Compound  Symmetry  System  expt.  Functional  Remark  Result
Cu2ThBr6  P-31m  -  -  rVV10  -  formation energy from the elements -1.28 eV/atom
Ba2TiPdO6  Fm-3m  -  -  r2SCAN  -  formation energy from the elements -2.50 eV/atom
monoclinic ordered ZnS0.25Se0.5Te0.25  Cm  -  -  evGW@r²SCAN  -  computed E_gap 2.61 eV
cubic AlCoMn2  F-43m  -  saturation moment per atom = 0.4825 μB (polycrystal, spontaneous magnetisation from isotherms at 2 K up to 10 T)  optB86b-vdW  doubtful: the run may have ended in a false, metastable or unconverged electronic or spin state  total magnetic moment per atom 1.75 μ_B/atom
monoclinic HfTeSe  C2/m  -0.75% biaxial strain in the (100) plane  -  r²SCAN+D3(BJ)  -  average volume per atom 28.0 Å3/atom
rhombohedral TiMo2S3Se3  R3  -  -  LDA  -  average volume per atom 17.9 Å3/atom
rhombohedral Sc2MgO  R-3m  -  -  r2SCAN  -  minimum optical phonon frequency ω_min at the Γ point (imaginary modes negative) 132.7 cm⁻¹; 300 K lattice-scattering resistivity in the basal plane 45.61 uOhm cm; ρ_ph(300 K) along c 59.23 uOhm cm; electron-phonon coupling constant λ 0.425; average distance an electron travels between collisions at 300 K 4.584 nm
tetragonal GaBiAg2Te4  I-4  -  -  HSE06  -  m_e* 0.36 mₑ
monoclinic ordered Zr0.5Ti1.5PSe2  Pm  -  -  rVV10  -  DOS near E_F (about ±0.4 eV) 0.423 states/eV per atom; shear modulus (VRH average) 30.11 GPa; Young's modulus (Voigt–Reuss–Hill average) 75.88 GPa; largest normal-mode wavenumber at the simulation cell's Brillouin-zone center 373.7 cm⁻¹; mixing energy relative to Ti2PSe2 and Zr2PSe2 in the R-3m structure 15.01 meV atom⁻¹; isotropic Poisson ratio (VRH) 0.260
tetragonal BiSrCs  P4/nmm  -  -  HSE06  -  unit cell dimension a 5.796 Å; unit-cell parameter c 9.045 Å; mass density 4.694 g/cm3; average distance from each atom to its closest neighbor 3.578 Å; average bond length from Sr to its 4 closest atoms 3.400 Å
Sc2TeS  R3m  -  -  r2SCAN  doubtful: the average over energy may be far from the value at the Fermi level itself, and can even change the other way  DOS near E_F (about ±0.2 eV) 0.224 states/eV per atom
rhombohedral In2Mg2O5  R3m  +1.5% uniaxial strain along [0001]  -  r2SCAN  -  average lateral strain -0.327 %